Simulation summary

| Formula | Symmetry | System | Theory | Remark | Result | experiment |
|---|---|---|---|---|---|---|
| monoclinic Sr2CuIn3 | Cm | - | r2SCAN | - | electron-phonon resistivity at 300 K 59 micro-ohm cm | - |
| monoclinic In4N3As | Pm | - | HSE06 | - | calculated band gap 0.0 eV | - |
| WPtCuZn | F-43m | - | optB88-vdW | - | density of states N(E) averaged over approximately E_F ± 0.2 eV 0.841 states/eV per atom; average electron speed at the Fermi level 3.128 10⁵ m/s | - |
| orthorhombic W3NbC4 | Amm2 | - | HSE06 | - | calculated band gap 0.0 eV | - |
| WZ InP | - | -4.5% biaxial strain in (10-10), no Poisson relaxation | mBJ | - | calculated lowest direct bandgap 1.812 eV | InP (P63mc): band gap = 1.42 eV (nanostructure, 300 K, photoluminescence) |
| hexagonal Sc2N | P63mc | - | HSE06 | without LO-TO splitting | highest phonon wavenumber at q = 0 (without LO–TO splitting) 464 cm-1 | - |
| trigonal NbMo7C4 | P3m1 | - | r2SCAN | - | ρ_calc 8.880 g/cm^3; mean nearest-neighbor separation 2.116 Å; unit-cell parameter a 6.130 Å; lattice parameter c 4.670 Å; mean Mo–neighbor distance (3 nearest neighbors) 2.116 Å; mean Nb–neighbor distance (3 nearest neighbors) 2.158 Å | - |
| triclinic Cs2Au2ZrS3Se | P1 | - | PBEsol | - | static dielectric constant ε_0 10 | - |